DFT results

Formula & Symmetry & Case & Theory & Remark & Result & experimental value \\
\hline
rock-salt ZrN & - & - & LDA & - & elastic modulus C44 127.6 GPa; Poisson's ratio (Voigt–Reuss–Hill average) 0.252; longitudinal wave speed cL in a polycrystal 8.236 km s⁻¹; transverse acoustic velocity vT in polycrystalline form 4.746 km s⁻¹; Debye temperature ΘD from the average sound velocity 692.6 K & C44 138 GPa (295 K, neutron scattering), Poisson's ratio 0.25, Debye temperature 515 K (calorimetric) \\
B2 CdSc & Pm-3m & - & GGA-PBEsol & - & elastic modulus C44 64.26 GPa; Poisson's ratio (Voigt–Reuss–Hill average) 0.297; longitudinal wave speed cL in a polycrystal 4.514 km s⁻¹; transverse acoustic velocity vT in polycrystalline form 2.426 km s⁻¹; Debye temperature ΘD from the average sound velocity 292.0 K & - \\
HfSSe & R3m & - & GGA-PBE & doubtful: differences from other cells or methods may come from unequal k-meshes, smearings or other settings & elastic modulus C44 23.54 GPa & - \\
Ba2AlNbO6 (barium aluminum niobium oxide) & P4/mmm & in the Ba2FeNbO6 lattice & PET-OMat-S (machine-learned potential) & - & elastic modulus C44 104.3 GPa & - \\
In2Ga2AsBi3 & R3m & - & MACE-MPA-0+D3(BJ) (machine-learned potential) & - & elastic modulus C44 13.04 GPa; Poisson's ratio (Voigt–Reuss–Hill average) 0.363; longitudinal wave speed cL in a polycrystal 3.145 km s⁻¹; transverse acoustic velocity vT in polycrystalline form 1.459 km s⁻¹; Debye temperature ΘD from the average sound velocity 153.6 K & - \\
intermetallic La2CuGa & P4/mmm & - & MACE-MPA-0 (machine-learned potential) & - & elastic modulus C44 26.51 GPa; Poisson's ratio (Voigt–Reuss–Hill average) 0.314; longitudinal wave speed cL in a polycrystal 3.360 km s⁻¹; transverse acoustic velocity vT in polycrystalline form 1.750 km s⁻¹; Debye temperature ΘD from the average sound velocity 198.0 K & - \\
B2 AlPd & Pm-3m & - & GGA-PBEsol & - & elastic modulus C44 90.25 GPa; Poisson's ratio (Voigt–Reuss–Hill average) 0.355; longitudinal wave speed cL in a polycrystal 5.569 km s⁻¹; transverse acoustic velocity vT in polycrystalline form 2.643 km s⁻¹; Debye temperature ΘD from the average sound velocity 365.2 K & - \\
intermetallic PdPtNi2 & R-3m & - & PET-OMat-S (machine-learned potential) & - & elastic modulus C44 74.66 GPa; Poisson's ratio (Voigt–Reuss–Hill average) 0.318; longitudinal wave speed cL in a polycrystal 4.851 km s⁻¹; transverse acoustic velocity vT in polycrystalline form 2.507 km s⁻¹; Debye temperature ΘD from the average sound velocity 352.1 K & - \\
intermetallic AuGaAl & F-43m & - & GGA-PBEsol & - & elastic modulus C44 40.54 GPa; Poisson's ratio (Voigt–Reuss–Hill average) 0.373; longitudinal wave speed cL in a polycrystal 4.069 km s⁻¹; transverse acoustic velocity vT in polycrystalline form 1.833 km s⁻¹; Debye temperature ΘD from the average sound velocity 233.6 K & - \\
ordered CdSe0.5Te0.5 & R-3m & - & SevenNet-0 (machine-learned potential) & - & elastic modulus C44 17.85 GPa; Poisson's ratio (Voigt–Reuss–Hill average) 0.356; longitudinal wave speed cL in a polycrystal 3.363 km s⁻¹; transverse acoustic velocity vT in polycrystalline form 1.592 km s⁻¹; Debye temperature ΘD from the average sound velocity 179.2 K & - \\
intermetallic LuGa3 & Pm-3m & - & GGA-PBEsol & - & elastic modulus C44 46.44 GPa; Poisson's ratio (Voigt–Reuss–Hill average) 0.259; longitudinal wave speed cL in a polycrystal 3.956 km s⁻¹; transverse acoustic velocity vT in polycrystalline form 2.257 km s⁻¹; Debye temperature ΘD from the average sound velocity 286.1 K & Debye temperature 232 K (cubic AuCu3-type, single crystal, calorimetric, specific heat) \\
MgCdSn2O6 (magnesium cadmium tin oxide) & R3 & - & SevenNet-l3i5+D3(BJ) (machine-learned potential) & - & elastic modulus C44 47.63 GPa; Poisson's ratio (Voigt–Reuss–Hill average) 0.317; longitudinal wave speed cL in a polycrystal 5.848 km s⁻¹; transverse acoustic velocity vT in polycrystalline form 3.030 km s⁻¹; Debye temperature ΘD from the average sound velocity 437.3 K & - \\
L12 MnPt3 & Pm-3m & - & GGA-PBE & - & elastic modulus C44 115.1 GPa; maximum site-projected spin moment 3.807 μ_B; intraband plasma frequency ωp (isotropic average) 6.008 eV; direction-averaged ρλ 7.617 10⁻¹⁶ Ω m²; Poisson's ratio (Voigt–Reuss–Hill average) 0.314; longitudinal wave speed cL in a polycrystal 4.398 km s⁻¹ & ordered moment 3.6 μB (for Mn, 77 K, neutron diffraction with magnetization) \\
Cu3Au3Sn2 & P-6m2 & - & MACE-MPA-0 (machine-learned potential) & - & elastic modulus C44 28.35 GPa & - \\
Li4AgInGe2 (lithium silver indium germanide) & R-3m & - & PET-OMat-S (machine-learned potential) & - & elastic modulus C44 12.95 GPa & - \\
rhombohedral Sb & R-3m & - & GGA-PBE & - & elastic modulus C44 28.06 GPa & C44 39.5 GPa (295 K, quoted from Pace et al.) \\
PbGeO2 & P4/nmm & - & vdW-DF-cx & - & elastic modulus C44 21.47 GPa & - \\
TiCrCo2Sb2 (titanium chromium cobalt antimonide) & R3m & - & SevenNet-0 (machine-learned potential) & - & elastic modulus C44 37.24 GPa & - \\
NaCuAs (sodium copper arsenide) & P63/mmc & - & PET-MAD-S 1.6 (machine-learned potential) & - & elastic modulus C44 13.16 GPa; Poisson's ratio (Voigt–Reuss–Hill average) 0.332; longitudinal wave speed cL in a polycrystal 3.971 km s⁻¹; transverse acoustic velocity vT in polycrystalline form 1.991 km s⁻¹; Debye temperature ΘD from the average sound velocity 242.8 K & - \\
ordered GaSe0.125S0.875 & P3m1 & - & PET-OMAD-S+D3(BJ) (machine-learned potential) & - & elastic modulus C44 13.05 GPa; Poisson's ratio (Voigt–Reuss–Hill average) 0.244 & - \\
Cs2TaNbO6 (cesium tantalum niobium oxide) & P4/mmm & - & MACE-MPA-0+D3(BJ) (machine-learned potential) & - & elastic modulus C44 106.3 GPa; Poisson's ratio (Voigt–Reuss–Hill average) 0.235; longitudinal wave speed cL in a polycrystal 6.522 km s⁻¹; transverse acoustic velocity vT in polycrystalline form 3.838 km s⁻¹; Debye temperature ΘD from the average sound velocity 522.8 K & - \\
CsCrS2 (cesium chromium sulfide) & R-3m & - & GGA-PBEsol & - & elastic modulus C44 35.50 GPa; maximum site-projected spin moment 2.731 μ_B; Poisson's ratio (Voigt–Reuss–Hill average) 0.248; longitudinal wave speed cL in a polycrystal 4.783 km s⁻¹; transverse acoustic velocity vT in polycrystalline form 2.768 km s⁻¹; Debye temperature ΘD from the average sound velocity 326.6 K & - \\
ordered Ga0.5Al0.5Bi & P-4m2 & - & GGA-PBEsol & doubtful & elastic modulus C44 21.09 GPa; Poisson's ratio (Voigt–Reuss–Hill average) 0.308; longitudinal wave speed cL in a polycrystal 3.167 km s⁻¹; transverse acoustic velocity vT in polycrystalline form 1.667 km s⁻¹; Debye temperature ΘD from the average sound velocity 175.0 K & - \\
Li4WO4 (lithium tungsten oxide) & I4/m & - & PET-OMAD-S (machine-learned potential) & - & elastic modulus C44 67.81 GPa; Poisson's ratio (Voigt–Reuss–Hill average) 0.188; longitudinal wave speed cL in a polycrystal 6.248 km s⁻¹; transverse acoustic velocity vT in polycrystalline form 3.873 km s⁻¹; Debye temperature ΘD from the average sound velocity 589.2 K & - \\
NiSi2 & Fm-3m & - & GGA-PBEsol & - & elastic modulus C44 75.81 GPa & - \\
intermetallic Li3Ag & Fm-3m & - & GGA-PBEsol & - & elastic modulus C44 21.65 GPa; Poisson's ratio (Voigt–Reuss–Hill average) 0.368 & - \\
ordered Hg0.5Zn0.5S & P3m1 & - & PET-OMat-S (machine-learned potential) & - & elastic modulus C44 20.71 GPa; Poisson's ratio (Voigt–Reuss–Hill average) 0.326; longitudinal wave speed cL in a polycrystal 3.856 km s⁻¹; transverse acoustic velocity vT in polycrystalline form 1.960 km s⁻¹; Debye temperature ΘD from the average sound velocity 228.6 K & - \\
intermetallic MgAuSn & F-43m & in the MgCuSn lattice & GGA-PBEsol & - & elastic modulus C44 39.44 GPa; Poisson's ratio (Voigt–Reuss–Hill average) 0.385; longitudinal wave speed cL in a polycrystal 4.427 km s⁻¹; transverse acoustic velocity vT in polycrystalline form 1.912 km s⁻¹; Debye temperature ΘD from the average sound velocity 239.3 K & - \\
hexagonal diamond Sn & P63/mmc & - & MACE-MPA-0 (machine-learned potential) & - & elastic modulus C44 16.65 GPa & - \\
SrCaSn2O6 (strontium calcium tin oxide) & P4/mmm & - & SevenNet-l3i5 (machine-learned potential) & - & elastic modulus C44 68.67 GPa & - \\
intermetallic Mn2Pt3Ni3 & P4mm & - & MACE-MPA-0 (machine-learned potential) & - & elastic modulus C44 121.1 GPa & - \\
SrMgF4 (strontium magnesium fluoride) & R-3m & - & GGA-PBE & - & elastic modulus C44 44.33 GPa & - \\